Simulation summary

formula, space group, system, experiment, functional, remark, result
cubic AgAu3, "Pm-3m, no. 221", constrained to the Au3Zn lattice, -, DFT (PBEsol), -, aggregate compressional wave velocity V_P 3.724 km s⁻¹; shear sound speed (polycrystalline) 1.453 km s⁻¹; Debye temperature derived from elastic moduli 193.6 K
monoclinic SnMg2SiN4, "C2, no. 5", +1.2% biaxial strain parallel to (001), -, PBE0@PBE, -, calculated minimum direct band gap 4.071 eV
orthorhombic OsPAs, "Pmn2_1, no. 31", at 4 GPa, -, DFT (PBE), -, cell length a 2.969 Å; b 5.283 Å; unit-cell edge length c 6.058 Å; density 10.35 g/cm³; average distance from each atom to its closest neighbor 2.346 Å; distance from osmium to the closest atom in its first coordination shell 2.332 Å
tetragonal silver indium telluride (AgInTe2), "P-4m2, no. 115", -, AgInTe2 (I-42d): highest zone-centre phonon = 168 cm⁻¹ (far-infrared reflectivity), rev-vdW-DF2, without LO-TO splitting, maximum zone-center phonon frequency (no LO-TO splitting) 166 cm-1
NiP2, Pnnm, -, NiP2 (C2/c): volume = 14.50 Å³/atom (diffraction), revPBE, -, average volume per atom 14.3 Å3/atom
tetragonal Pb4MgSSe4, "I4mm, no. 107", -, -, DFT (PBE), -, direction-averaged hole mass m_h (harmonic mean) 0.276 m₀
orthorhombic LaScO3, Pnma, -, volume = 13.31 Å³/atom (diffraction), DFT (PBE), -, average volume per atom 13.6 Å3/atom
monoclinic GaIn2ScN4, "Cm, no. 8", -, -, DFT (PBEsol), doubtful, direction-averaged hole mass m_h (harmonic mean) 1.220 m₀
Si3C2Ge, Cm, at 6 GPa, -, DFT (PBE), -, calculated band-gap energy 0.00 eV
tetragonal CoRu7, "P4/mmm, no. 123", "ε_[001] = +1.6%, uniaxial", -, DFT (PBEsol), -, mean lateral strain ε_lat -0.474 %
monoclinic SnGe3Te4, "C2/m, no. 12", -, -, DFT (PBEsol), -, average volume per atom 26.9 Å3/atom
trigonal Mo2W, "P-3m1, no. 164", +3.6% biaxial strain parallel to (0001), -, AM05, -, wavenumber of the lowest-lying optical phonon at the Brillouin zone centre (negative if imaginary) 160.5 cm-1
rhombohedral MgB2TiO6, "R-3, no. 148", -, -, DFT (PBEsol), -, E_f -2.78 eV per atom
hexagonal Mo3WSe8, "P-6m2, no. 187", "ε_[1-100] = -0.5%, uniaxial", -, rev-vdW-DF2, -, strain energy 0.276 meV atom⁻¹; longitudinal stress in uniaxial tension (+) or compression (−) -0.849 GPa
tetragonal BiGeSbTe4, "I-4m2, no. 119", -, -, SevenNet-0 (machine-learned potential), -, average volume per atom 33.7 Å3/atom
trigonal Mo2NbS3Se3, "P3m1, no. 156", -, -, SevenNet-l3i5 (machine-learned potential), doubtful: it includes the strain energy of another functional's geometry, E_f -0.78 eV per atom
rhombohedral AlGaIn2Se6, "R3, no. 146", "ε_[0001] = +2%, uniaxial", -, DFT (PBE), -, strain energy 2.343 meV atom⁻¹; longitudinal stress in uniaxial tension (+) or compression (−) 1.598 GPa
monoclinic Ge3Si7, "Cm, no. 8", "uniaxial [010] strain of -2.4%, laterally clamped", -, DFT (PBE), doubtful: the gap is so narrow that the bands may be inverted, electron effective mass 0.25 m₀
hexagonal MoWSe4, "P-6m2, no. 187", +1.2% biaxial strain parallel to (0001), -, PBE+D3(BJ), -, average volume per atom 20.2 Å3/atom
MnFePd3Ni3, P-4m2, -0.5% uniaxial strain along [110], -, DFT (PBEsol), -, "near-Fermi-level density of states (DOS, window half-width ≈ 0.2 eV) 0.687 states/eV per atom; degree of spin polarisation around E_F -54.37 %; maximum local spin moment 3.670 Bohr magnetons"
monoclinic Ta2AlLaO8, "P2, no. 3", -, -, r2SCAN meta-GGA, doubtful: it includes the strain energy of another functional's geometry, E_f -3.26 eV per atom
orthorhombic InAl3N4, "Amm2, no. 38", Imm2 atomic arrangement, -, r2SCAN meta-GGA, -, density 4.495 g/cm³; average distance from each atom to its closest neighbor 1.917 Å; cell length a 3.193 Å; b 6.420 Å; unit-cell edge length c 9.077 Å
monoclinic ScYN2, "C2/m, no. 12", C2/m atomic arrangement, -, DFT (PBEsol), -, cell length a 10.95 Å; b 3.305 Å; unit-cell edge length c 5.740 Å; density 5.258 g/cm³; average distance from each atom to its closest neighbor 2.285 Å
orthorhombic GeSi3, "Imm2, no. 44", -, -, r2SCAN meta-GGA, -, wavenumber of the lowest-lying optical phonon at the Brillouin zone centre (negative if imaginary) 80.47 cm-1